Calculated properties

TiCoGa5 (P4/mmm, #123) | r2SCAN+rVV10 | ρ_calc: 7.32 g/cm³ | decomposition energy ΔEd (compound minus competing phases): -6 meV per atom | E_coh per atom: 3.92 eV per atom | electronic density of states at the Fermi level N(EF): 0.35 per eV per atom
Sn2Sb2Te5 (P-3m1) | vdW-DF-cx | formation energy: -0.2 eV per atom
(302) SrPt2As2 surface (P2_1/c, #14) | r²SCAN | work function: 3.8 eV
(0001) ZrMo2O8 surface (P-3m1, #164) | r2SCAN+rVV10 | γ_surf: 0.2 J m-2
(100) Pd4AuB surface (C2/c, #15) | the study of adsorption in the RPA (on RPBE's orbitals and structures) | RPA energy of CO bound to a single surface atom minus that at its lowest-energy other site: 0.01 eV
PbTi2O6 (Pbcn, #60) | HSE | theoretical smallest direct gap: 3.52 eV | ρ_calc: 6.62 g/cm³ | decomposition energy ΔEd (compound minus competing phases): 35 meV per atom
La2C2F (C2/c) | r²SCAN | compression modulus: 59 GPa
Hg3SeS2 (C2, #5) | r2SCAN+rVV10 | ρ_calc: 8.37 g/cm³ | decomposition energy ΔEd (compound minus competing phases): 4 meV per atom | E_coh per atom: 2.09 eV per atom
HfTa3N6 (P21/m) | r²SCAN | theoretical Eg: 0.0 eV
Ag2BeSnS4 (I-42m) | HSE | total magnetic moment per atom: 0.0 μB per atom
V3AsN (Cmcm, #63) | r²SCAN | ρ_calc: 6.61 g/cm³ | decomposition energy ΔEd (compound minus competing phases): 61 meV per atom | E_coh per atom: 5.18 eV per atom | electronic density of states at the Fermi level N(EF): 0.60 per eV per atom
β-CaCr2O4 | r²SCAN | formation energy: -2.7 eV per atom; vs lab value: formation enthalpy = -1830 kJ/mol (298 K, thermochemical tables)
RbNaTe5 (Cm, #8) | r²SCAN | formation energy: -0.5 eV per atom
ScIn3S6 (I4_1/amd, #141) | r2SCAN+rVV10 | shear modulus G: 23 GPa | Young's modulus (Y): 61 GPa
WGeAs (C2/m) | r2SCAN+rVV10 | compression modulus: 169 GPa
(010) RbSbF5 surface (P1, #1) | r2SCAN+rVV10 | γ_surf: 0.3 J m-2
Ti4Co3Ni9 (P-6m2, #187) | r²SCAN | shear modulus G: 101 GPa | Young's modulus (Y): 259 GPa
Ta5Ge3 (I4/mcm) | r²SCAN | volume per atom: 16 Å3/atom
(013) GaAl3N4 surface (Pm, #6) | r2SCAN+rVV10 | γ_surf: 2.6 J m-2
SrPtTeO6 (P312, #149) | HSE | theoretical smallest direct gap: 4.15 eV
SrAl2SiO3N2 (P212121), (001) surface | r²SCAN | γ_surf: 1.5 J m-2
(001) NaSrBO3 surface (P2_1/c, #14) | r²SCAN | γ_surf: 0.7 J m-2
NdPtSb (P6_3mc, #186) | r²SCAN (remark: 4f moments left out) | total magnetic moment per atom: 0.0 μB per atom
AuO (C2/m) | HSE | theoretical Eg: 0.8 eV